Calculated properties

PBEsol gives Co<sub>6</sub>ZnGeC<sub>2</sub> (space group P4/mmm) a density of states within about 0.2 eV of the Fermi level of 0.591 states/eV per atom.
PBE predicts that SnTiN2 (space group R-3m) has a density of states within about 0.2 eV of the Fermi level of 0.172 states/eV per atom and a mean Fermi velocity of 2.955 10⁵ m/s.
PBE gives VSeTe (space group R3m) a density of states within about 0.2 eV of the Fermi level of 0.483 states/eV per atom, a mean Fermi velocity of 2.248 10⁵ m/s, a spin polarisation near the Fermi level of -29.11 % and a largest spin moment on one atom of 0.690 μB.
Measurements on CeTe (Fm-3m) find an ordered moment of 0.3 μB (for Ce). PBE predicts that CeTe (space group Fm-3m) has a density of states within about 0.2 eV of the Fermi level of 3.872 states/eV per atom, a mean Fermi velocity of 1.033 10⁵ m/s, a spin polarisation near the Fermi level of 76.21 % and a largest spin moment on one atom of 0.830 μB.
r2SCAN gives KSrWNbO6 (space group F-43m) a density of states within about 0.2 eV of the Fermi level of 0.235 states/eV per atom.
PBE gives TiVCrN3 (space group P3m1) (on the lattice of TiVMoN3) a density of states within about 0.2 eV of the Fermi level of 0.521 states/eV per atom, a spin polarisation near the Fermi level of -0.49 % and a largest spin moment on one atom of 2.523 μB.
TPSS predicts that Al2CuSn (space group C2/m) (at 0.5 GPa) has a density of states within about 0.2 eV of the Fermi level of 0.371 states/eV per atom and a mean Fermi velocity of 10.82 10⁵ m/s.
When TiSi2 (Fddd) at ambient pressure is measured, the melting point is 1540 °C, or 1813 K (approximate). r2SCAN gives C54-TiSi<sub>2</sub> (under an applied pressure of 1.5 GPa) a density of states within about 0.2 eV of the Fermi level of 0.339 states/eV per atom and a melting point of 1854 K.
PBE gives PtNi3Ga4 (space group R3) (+1.5% biaxial strain in the (0001) plane, other dimensions held) a density of states within about 0.2 eV of the Fermi level of 0.340 states/eV per atom, an energy relative to the unstrained cell of 5.107 meV/atom and a mean in-plane stress, positive in tension of 4.386 GPa.
revPBE gives Ti3Sb (space group Pm-3n) a density of states within about 0.2 eV of the Fermi level of 1.707 states/eV per atom.
PBEsol predicts that FeCoNi<sub>2</sub> (space group R3m) has a density of states within about 0.2 eV of the Fermi level of 1.203 states/eV per atom, a spin polarisation near the Fermi level of -73.85 % and a largest spin moment on one atom of 2.751 μB.
PBEsol predicts that TmNiAs (space group F-43m) has a density of states within about 0.2 eV of the Fermi level of 3.095 states/eV per atom, a mean Fermi velocity of 0.559 10⁵ m/s, a spin polarisation near the Fermi level of -90.90 % and a largest spin moment on one atom of 1.526 μB.
PBEsol gives Nb (space group Im-3m) a density of states within about 0.2 eV of the Fermi level of 1.491 states/eV per atom and a mean Fermi velocity of 5.705 10⁵ m/s.
revPBE gives NbN (space group P-62m) a density of states within about 0.2 eV of the Fermi level of 0.141 states/eV per atom.
PBEsol predicts that Cr3Te2Se (space group P-6m2) has a density of states within about 0.2 eV of the Fermi level of 0.456 states/eV per atom, a spin polarisation near the Fermi level of 58.89 % and a largest spin moment on one atom of 3.801 μB.
PBE predicts that Hf3TiVN5 (space group Imm2) (+2% uniaxial strain along [010]) (remark: doubtful) has a density of states within about 0.2 eV of the Fermi level of 0.560 states/eV per atom, an energy relative to the unstrained cell of 6.290 meV/atom and a uniaxial stress, positive in tension of 9.038 GPa.
LDA (VWN) predicts that TaN (space group P-62m) has a density of states within about 0.2 eV of the Fermi level of 0.098 states/eV per atom.
PBE predicts that β-La has a density of states within about 0.2 eV of the Fermi level of 1.935 states/eV per atom, a mean Fermi velocity of 3.921 10⁵ m/s, a Drude plasma energy (mean over directions) of 5.303 eV and a resistivity times mean free path, ρλ (mean over directions) of 7.902 10⁻¹⁶ Ω m².
PW91 predicts that In<sub>3</sub>AlN<sub>2</sub>Sb<sub>2</sub> (space group Pmm2) ([010] axis strained uniaxially by -0.8%) has a density of states within about 0.2 eV of the Fermi level of 0.354 states/eV per atom.
optB88-vdW predicts that MoSSe (space group P-3m1) (lattice fixed to that of HfSSe) (remark: doubtful) has a density of states within about 0.2 eV of the Fermi level of 0.748 states/eV per atom.
PBE predicts that a two-dimensional crystal of ZrSnSe<sub>4</sub> has a density of states within about 0.2 eV of the Fermi level of 0.200 states/eV per atom.
vdW-DF2 predicts that Nb2RuPt (space group P4/mmm) (remark: doubtful) has a density of states within about 0.2 eV of the Fermi level of 0.871 states/eV per atom.
LDA gives GeBiInTe<sub>4</sub> (space group I-4m2) (remark: doubtful) a density of states within about 0.2 eV of the Fermi level of 0.477 states/eV per atom.
r2SCAN gives Li2NbBiSe6 (space group R-3) (at 6 GPa) a density of states within about 0.2 eV of the Fermi level of 0.450 states/eV per atom.
PBEsol predicts that C2CoNi (space group P4/mmm) (on the lattice of CoNiB2) has a density of states within about 0.2 eV of the Fermi level of 0.621 states/eV per atom, a mean Fermi velocity of 4.483 10⁵ m/s, a spin polarisation near the Fermi level of -11.89 % and a largest spin moment on one atom of 0.704 μB.
PBE+D3(BJ) predicts that Ba<sub>2</sub>C (space group R-3m) (lattice fixed to that of Ba<sub>2</sub>N) (remark: doubtful) has a density of states within about 0.2 eV of the Fermi level of 0.892 states/eV per atom.
PBEsol gives CrHfCN (space group P4/mmm) a density of states within about 0.2 eV of the Fermi level of 0.463 states/eV per atom, a mean Fermi velocity of 3.924 10⁵ m/s, a spin polarisation near the Fermi level of 47.69 % and a largest spin moment on one atom of 2.093 μB.
r²SCAN+D3(BJ) predicts that AgNS<sub>2</sub> (space group Imm2) (remark: doubtful) has a density of states within about 0.2 eV of the Fermi level of 0.397 states/eV per atom.
r2SCAN gives PtPdGe<sub>2</sub> (space group Pmc2<sub>1</sub>) a density of states within about 0.2 eV of the Fermi level of 0.250 states/eV per atom.
PBEsol gives LaSc (space group P4/mmm) (+2% biaxial strain in the (001) plane) a density of states within about 0.2 eV of the Fermi level of 1.120 states/eV per atom and a mean Fermi velocity of 3.996 10⁵ m/s.
WC gives bcc Sn a density of states within about 0.2 eV of the Fermi level of 0.573 states/eV per atom, a mean Fermi velocity of 14.93 10⁵ m/s and an energy relative to the P63/mmc structure of -16.10 meV/atom.
r2SCAN gives NiPt3GeSi3 (space group Pm) a density of states within about 0.2 eV of the Fermi level of 0.287 states/eV per atom.